Computed values

| crystal | symmetry | case | method | remark | result | measured |
|---|---|---|---|---|---|---|
| PtPdSi2 | #31 | +1% biaxial strain in the (010) plane | r²SCAN | - | lattice parameter along the a axis 3.600 Å; unit-cell edge length b 5.535 Å; cell parameter along the c axis 6.075 Å; mass density 9.815 g/cm3; mean nearest-neighbour (NN) spacing 2.424 Å; shortest Pd–neighbor distance in the first coordination shell 2.412 Å | - |
| germanium monosulfide | - | isolated sheet, +0.75% biaxial strain in its plane | PBE+D3(BJ) | - | E(ε) − E(0) 0.941 meV/atom; mean in-plane stress (σ_xx + σ_yy)/2 (negative in compression) 0.516 N/m | - |
| InAlSb2 | #115 | - | r2SCAN+D3(BJ) | doubtful: it includes the strain energy of another functional's geometry | formation energy per atom -0.20 eV atom⁻¹ | - |
| TaMnRhAl | #216 | - | GGA-PBE | - | B_0 219 GPa | - |
| cubic perovskite SrNbO3 | #221 | - | r²SCAN | - | formation energy per atom -3.09 eV atom⁻¹ | - |
| Al4GaN5 | R3m | - | DFT-LDA | - | calculated electronic band gap 2.86 eV | - |
| HgZn3S3Se | P3m1 | - | Stillinger-Weber (force field) | - | single-crystal elastic constant C44 24.08 GPa; Hill-averaged Poisson ratio 0.355; polycrystalline longitudinal sound velocity 4.519 km/s; transverse sound velocity v_t of the polycrystalline aggregate 2.144 km/s; elastic Debye temperature θ_D 257.6 K | - |
| Fe2NCl | #5 | - | GGA-PBEsol | - | mass density 5.320 g/cm3; mean nearest-neighbour (NN) spacing 1.950 Å; lattice parameter along the a axis 4.921 Å; unit-cell edge length b 3.741 Å; cell parameter along the c axis 5.578 Å; conventional-cell β 101.6 degrees | - |
| ZnSnO2 | #99 | at 1.5 GPa | PBE+D2 | - | electron effective mass 0.50 m_0 | - |
| Ta2MoN3 | #174 | - | PET-OMat-S (machine-learned potential) | - | volume per atom 11.3 Å3/atom | - |
| Sb2WO6 | #41 | +4.5% biaxial strain in the (010) plane | rSCAN | doubtful | volume per atom 13.8 Å3/atom | unstrained Sb2WO6 (P-1): volume 14.04 Å³/atom (295 K, diffraction) |
| monoclinic cobalt monogermanide | - | -1.2% biaxial strain in the (001) plane | GGA-PBEsol | - | lattice parameter along the a axis 11.39 Å; unit-cell edge length b 3.668 Å; cell parameter along the c axis 4.903 Å; mass density 8.654 g/cm3; mean nearest-neighbour (NN) spacing 2.351 Å; shortest Ge–neighbor distance in the first coordination shell 2.332 Å | CoGe (C2/m): a = 11.65, b = 3.807, c = 4.945 Å (on the paper's own axes); unstrained CoGe (Ni3Sn4 type, C2/m): density 8.24 g/cm³ (pycnometric) |
| W2Mo2SSe7 | #8 | +0.75% biaxial strain in the (100) plane | PBE+D3(BJ) | - | volume per atom 19.7 Å3/atom | - |
| CoCu | #187 | +2% uniaxial strain along [11-20], other dimensions held | r²SCAN | - | density of states within about 0.2 eV of the Fermi energy 0.585 states/eV per atom; mean magnitude of the group velocity on the Fermi surface 4.840 10⁵ m/s; degree of spin polarisation around E_F -53.38 %; largest atomic spin magnetic moment 1.996 μB | - |
| In4GaAsSb4 | #166 | - | GGA-PBEsol | - | volume per atom 25.6 Å3/atom | - |
| cubic perovskite CsHgF3 | - | - | PBE+D4 | - | volume per atom 20.3 Å3/atom | volume 19.09 Å³/atom (diffraction) |
| MgZn5O6 | #8 | +1.6% biaxial strain in the (001) plane | vdW-DF-cx | - | volume per atom 12.1 Å3/atom | - |
| LaAgCu | #187 | +2.25% shear strain between [1-100] and [11-20] | GGA-PBE | - | mean nearest-neighbour (NN) spacing 2.834 Å; shortest Ag–neighbor distance in the first coordination shell 2.637 Å; longest Ag bond length in the first coordination shell 2.652 Å | - |
| Ga5AsSb4 | I-4m2 | +2% biaxial strain in the (110) plane | GGA-PBEsol | - | E(ε) − E(0) 5.780 meV/atom; mean in-plane stress (negative in compression) 1.624 GPa | - |
| Fe3CoB4 | Pm | - | TPSS | - | density of states within about 0.2 eV of the Fermi energy 0.632 states/eV per atom; degree of spin polarisation around E_F -56.12 %; largest atomic spin magnetic moment 1.492 μB | - |
| Hf2SnSiO8 | #6 | - | GGA-PBEsol | - | electron effective mass 0.43 m_0 | - |
| SnSi7 | #215 | +1.5% uniaxial strain along [110], other dimensions held | PET-OMat-S (machine-learned potential) | - | E(ε) − E(0) 2.177 meV/atom; uniaxial stress (tension positive) 2.147 GPa | - |
| KGdGeS4 | P21 | - | PBE+U | - | calculated E_g sampled on the k-grid (possibly larger than the full-zone gap, set to 0 when less than 0.1 eV) 2.36 eV | - |
| Ba4Mg2P3Cl3 | #12 | - | SevenNet-l3i5 (machine-learned potential) | - | B_0 27 GPa | - |